Calculated properties

Q: What does GGA-PBEsol give for tetragonal PbTiO₃ (+2.4% biaxial strain parallel to (001)) (remark: doubtful)?
A: The c-axis length is 4.031 angstrom, the density ρ is 7.984 g/cm3, the maximum first-shell Pb–neighbour separation r_max is 2.826 angstrom and the lattice strain perpendicular to the (001) planes is -5.341 %.
In experiments on unstrained PbTiO3 (macedonite, tetragonal perovskite, P4mm), the density is 7.82 g/cm³. In experiments on unstrained PbTiO3 (P4mm), a = 3.895, c = 4.171 Å (90 K, diffraction).